First-principles data

| compound | symmetry | case | method | result | observed |
|---|---|---|---|---|---|
| B1 ScN | - | aluminum dopant on a scandium site, 1 out of 16 | PBE | lattice constant a 4.490 Å; avg. dopant–NN distance (6 neighbors) 2.189 Å; atomic volume change ΔΩ/Ω0 -1.367 % | - |
| orthorhombic FeSb2 | Pnnm | - | PBEsol | lattice constant a 5.776 Å; b lattice parameter 6.428 Å; c 3.118 Å; mass density 8.588 g cm⁻³; mean nearest-neighbour distance 2.525 Å; shortest interatomic distance 2.525 Å | a = 5.833, b = 6.538, c = 3.197 Å (diffraction, on the paper's own axes), density = 8.154 g/cm³ (loellingite, 298 K) |
| trigonal Pt2Al3 | P-3m1 | - | PBEsol | lattice constant a 4.200 Å; c 5.184 Å; mass density 9.879 g cm⁻³; mean nearest-neighbour distance 2.513 Å; shortest interatomic distance 2.499 Å | a = 4.209 Å (hexagonal); Pt2Al3 (phase not stated): density = 9.862 g/cm³ (phase stable below 1794 K, X-ray) |
| tetragonal AlGa2P3 | I-4m2 | - | PBEsol | lattice constant a 3.854 Å; c 16.33 Å | - |
| rhombohedral VTaC2 | R-3m | tungsten dopant on a tantalum site, 1 out of 7 | PBE | lattice constant a 3.074 Å; c 14.85 Å; avg. dopant–NN distance (6 neighbors) 2.191 Å; atomic volume change ΔΩ/Ω0 -0.499 % | - |
| rock-salt YN | Fm-3m | P substituting for N, 1 in 16 | PBE | lattice constant a 4.959 Å; avg. dopant–NN distance (6 neighbors) 2.615 Å; atomic volume change ΔΩ/Ω0 3.369 % | - |
| trigonal MoSeTe | P3m1 | - | rev-vdW-DF2 | lattice constant a 3.418 Å; c 27.07 Å; mass density 7.335 g cm⁻³; mean nearest-neighbour distance 2.611 Å; mean interlayer spacing ⟨d⟩ 6.768 Å | - |
| monoclinic ordered Ge0.5Si0.5O2 | C2/m | - | PBEsol | lattice constant a 9.438 Å; b lattice parameter 3.625 Å; c 7.230 Å; mass density 4.771 g cm⁻³; mean nearest-neighbour distance 1.802 Å; β angle of the conventional unit cell 112.0 degrees | - |
| rhombohedral YInN2 | R-3m | sulfur dopant on a nitrogen site, 1 out of 14 | PBEsol | lattice constant a 3.436 Å; c 16.31 Å; avg. dopant–NN distance (6 neighbors) 2.599 Å; atomic volume change ΔΩ/Ω0 3.870 % | - |
| rutile SnO2 | - | - | r2SCAN | lattice constant a 4.760 Å; c 3.201 Å; mass density 6.902 g cm⁻³; mean nearest-neighbour distance 2.059 Å; avg. distance from Sn to its 6 NNs 2.064 Å | a = 4.738, c = 3.187 Å (cassiterite), density = 6950 kg/m³ (tetragonal, 293 K) |
| trigonal GaAl5N6 | P3m1 | scandium dopant on an aluminum site (site 3 of 5), 1 out of 20 | PBEsol | lattice constant a 3.141 Å; c 15.11 Å; avg. dopant–NN distance (4 neighbors) 2.031 Å; atomic volume change ΔΩ/Ω0 1.381 % | - |
| trigonal CdHg3Zn2Te6 | P3m1 | - | PBEsol | lattice constant a 4.492 Å; c 22.26 Å | - |